Simulation summary

Ga2Al2TeS3Se2 [P1, No. 1]
functional: LDA
remark: doubtful: it includes the strain energy of another functional's geometry
formation energy: -0.72 eV atom⁻¹

skippenite (Bi2Se2Te) [R-3m]
functional: DD-r²SCANH
theoretical minimum vertical band gap: 1.214 eV
lab value: Bi2Se2Te (alloy, R-3m): band gap 0.25 eV (ARPES at 10-80 K)

Cs2Pb2I3Cl2Br [Amm2]
functional: PBEsol
volume: 41.0 Å³/atom

Nowotny–Juza lithium zinc nitride, +1% strain along [111], no Poisson relaxation
functional: SCAN
strain energy Es: 0.607 meV/atom
uniaxial tensile stress (negative in compression): 2.282 GPa

molybdenum tin oxide (MoSnO2) [C2/m, No. 12]
functional: rVV10
D(E) averaged from about 0.4 eV below to about 0.4 eV above EF: 0.395 states/eV per atom
largest on-site spin moment: 1.492 μ_B

Ag2HgGeTe4 [I-42m, No. 121]
functional: r²SCAN
volume: 32.3 Å³/atom

yttrium scandium indium nitride (YSc2InN) [P4/mmm, No. 123], [110] axis strained uniaxially by +1.5%
functional: LDA
volume: 18.3 Å³/atom

AuBO2 [Cc, No. 9]
functional: PBEsol
Voigt–Reuss–Hill shear modulus: 13.92 GPa
isotropic Young's modulus in the Voigt–Reuss–Hill (VRH) scheme: 35.56 GPa
Poisson's ratio (Voigt–Reuss–Hill average): 0.277
isotropic aggregate VP: 2.527 km s⁻¹
transverse elastic wave velocity in the polycrystal: 1.403 km s⁻¹

Cu3SbS4 [P-43m, No. 215]
functional: LDA
formation energy: -0.34 eV atom⁻¹
lab value: Cu3SbS4 (I-42m): formation enthalpy -200 kJ/mol (298 K, EMF)

niobium molybdenum silicide (NbMo2Si6) [C222, No. 21], under biaxial strain of +2% in the (001) plane, other dimensions fixed
functional: HSE06
theoretical Eg: 0.00 eV

Ir5Al4Ge [P4/mmm], +1% uniaxial strain along [110]
functional: PBEsol
remark: doubtful: the k-mesh, or the interpolation on it, may be too coarse
strain energy Es: 0.698 meV/atom

KH2I [Pmmn]
functional: PBEsol+D3(BJ)
remark: doubtful: it includes the strain energy of another functional's geometry
formation energy: -0.86 eV atom⁻¹

NiCo intermetallic [Pm-3m, No. 221]
functional: r²SCAN+rVV10
D(E) averaged from about 0.2 eV below to about 0.2 eV above EF: 1.108 states/eV per atom
mean carrier speed at the Fermi energy: 3.693 10⁵ m/s
spin polarization ratio near the Fermi energy: -73.47 %
largest on-site spin moment: 1.981 μ_B
lab value: NiCo (alloy, Fm-3m): ordered moment 1.8 μB (for Co, neutron diffuse scattering)

orthorhombic MgSiN2 [Pna21], +2.4% uniaxial strain along [100]
functional: r²SCAN
static k value: 8.4
lab value: unstrained MgSiN2 (Pna21): static permittivity 10 (powder)

magnesium cadmium zinc sulfide (MgCdZn2S4) [Cm, No. 8], under biaxial strain of +2.4% in the (001) plane, other dimensions fixed
functional: HISS
theoretical minimum vertical band gap: 3.412 eV

As4Se5 [P21/m, No. 11], at 6 gigapascals
functional: M11-L
theoretical minimum vertical band gap: 1.451 eV

RbHI2 [I4/mcm, No. 140]
functional: r²SCAN
density ρ: 3.696 g/cm3
nearest-neighbor distance averaged over all atoms: 2.389 Å
lattice parameter a: 8.196 Å
cell parameter along the c axis: 9.104 Å
Rb-site bond length averaged over the 8 nearest neighbours: 3.814 Å

SrIr5 [P6/mmm]
functional: HSE06
remark: without LO-TO splitting
highest-frequency Γ mode without LO–TO splitting: 178 cm-1

2-manganese tetraphosphide
functional: PBEsol+DMFT
theoretical Eg: 0.31 eV
lab value: MnP4 (monoclinic 8-layer (8L), C2/c): band gap 0.28 eV (single crystal, thermal gap, twice the resistivity activation energy, resistivity vs temperature)

ZrTi2SSe5 [Cm, No. 8]
functional: BEEF-vdW
formation energy: -1.21 eV atom⁻¹

cesium rubidium zinc telluride (CsRbZnTe) [F-43m, No. 216]
functional: r²SCAN
min. optical phonon freq. at Γ (imag. as negative): 41.05 cm-1
one-third of the trace of the high-frequency dielectric tensor: 5.751
zero-frequency electronic refractive index (directional average): 2.398
double refraction (ne − no): 0.000

Mg3HgS3Se [Cm, No. 8]
functional: AM05
volume: 24.3 Å³/atom

BaSrAg2Ga6 intermetallic [Amm2, No. 38]
functional: HSE06
formation energy: -0.38 eV atom⁻¹

scandium hafnium carbide (ScHfC2) [P63/mmc, No. 194]
functional: LDA
D(E) averaged from about 0.2 eV below to about 0.2 eV above EF: 0.474 states/eV per atom